{"compound": "Ca₅Li₂", "space_group": "C2/c", "method": "MACE-MPA-0 (machine-learned potential)", "remark": "doubtful", "frequency of the lowest Γ-point optical mode (negative values denote imaginary frequencies) [cm^-1]": 53.53}
{"compound": "TaMnNiRh", "space_group": "I4̄m2", "method": "r2SCAN", "magnetic moment [Bohr magnetons per atom]": 0.00}
{"compound": "Cd₃SbCl₃", "space_group": "Pm3̄m", "method": "optB88-vdW", "K_0 [GPa]": 47}
{"compound": "IrTe₆Br₃", "space_group": "R3̄c", "system": "-0.75% uniaxial deformation along [0001]", "method": "r²SCAN+rVV10", "unit-cell parameter a [Å]": 14.82, "lattice parameter c [Å]": 9.771, "density [g/cm^3]": 6.416, "mean nearest-neighbour distance [Å]": 2.753, "minimum distance from Ir to its nearest neighbors [Å]": 2.678, "longest Ir bond length in the first coordination shell [Å]": 2.678, "expt.": "unstrained IrTe6Br3 (R-3c): a = 14.624, c = 9.848 Å (X-ray cell quoted from ICSD 423673)"}
{"compound": "Ti₂Pt₂InSb", "space_group": "I4̄2d", "method": "MACE-MPA-0 (machine-learned potential)", "remark": "without LO-TO splitting", "highest phonon wavenumber at q = 0 (without LO–TO splitting) [cm^-1]": 229}
{"compound": "LiF₅", "space_group": "I4₁/amd", "method": "PBE0", "calculated direct band gap [eV]": 2.603}
{"compound": "Ta₂Ga", "space_group": "I4/mmm", "system": "same cell size and shape as Ta₂Cd", "method": "r2SCAN", "mean density of states in a window of roughly ±0.2 eV centred on E_F [states/eV per atom]": 0.900, "Fermi-surface average of v_F [10⁵ m/s]": 3.411}
{"compound": "ScNbO₄", "space_group": "I4₁/a", "method": "HSE06", "volume [Å3/atom]": 10.9}